Simulation summary

| Formula | Symmetry | System | Functional | Remark | Calculated energy band gap [eV] | lab value |
|---|---|---|---|---|---|---|
| calcite-type CdCO$_{3}$ | - | - | GW (G0W0 from PBE) | - | 4.90 | - |
| BiSbTe$_{3}$ | R$\bar{3}$m, rhombohedral | ultrathin sheet, number of layers: 2 | PBE+D3(BJ) | - | 0.40 | - |
| In | Cmcm, orthorhombic | - | WC | - | 0.00 | In (I4/mmm): band gap = 0 eV (a metal, no gap) |
| ScCu3 | I4/mmm | (100) surface, 7.9 Å film | GGA-PBEsol | - | 0.00 | - |
| MnP-type NiSi | Pnma, orthorhombic | (001) surface, d$_{slab}$ = 13.7 Å | vdW-DF-C09 | - | 0.00 | bulk NiSi (Pnma): band gap = 0 eV (a metal, no gap) |
| In$_{2}$AlP$_{2}$As | Cm, monoclinic | - | HSE | - | 1.90 | - |
| TaWCO | P3m1 | - | GGA-PBE | - | 0.00 | - |
| NiCo$_{2}$Ir | Pmmm, orthorhombic | (110) surface, d$_{slab}$ = 8.4 Å | PW91 | not the ground state | 0.00 | - |
| SnZrHf$_{2}$O$_{8}$ | Immm, orthorhombic | - | PBE0@PBE | - | 5.30 | - |
| InSe | R3m, rhombohedral | - | r²SCAN+D3(BJ) | - | 0.73 | band gap = 1.26 eV (300 K, Photoluminescence) |
| Ga3PAs2 | Imm2 | (100) surface, 4.0 Å film | HSE06@PBE | - | 2.31 | - |
| rhombohedral GeTe | - | (11$\bar{2}$0) surface, d$_{slab}$ = 10.4 Å | HSE06@PBE | - | 0.88 | bulk GeTe (R3m): optical gap = 0.8 eV (crystalline, approximate absorption edge, probably Burstein-shifted above the true gap) |
| FeTa2O6 | P42/mnm | (100) surface, 9.6 Å film | HSE | - | 1.93 | - |
| VSc$_{2}$N$_{3}$ | P$\bar{3}$m1, trigonal | - | GGA-PBE | - | 0.00 | - |
| ordered Hf$_{0.5}$Ti$_{0.5}$O$_{2}$ | Pmma, orthorhombic | (100) surface, d$_{slab}$ = 5.9 Å | GGA-PBE | - | 2.29 | Hf0.5Ti0.5O2 (orthorhombic, Pbcn): optical gap = 3.42 eV (film, annealed, indirect allowed transition, XPS Hf:Ti 0.38:0.62, optical absorption) |
| Bi4S3Se3 | Pm | sheet, 2 layers | PBE0@PBE | - | 2.23 | - |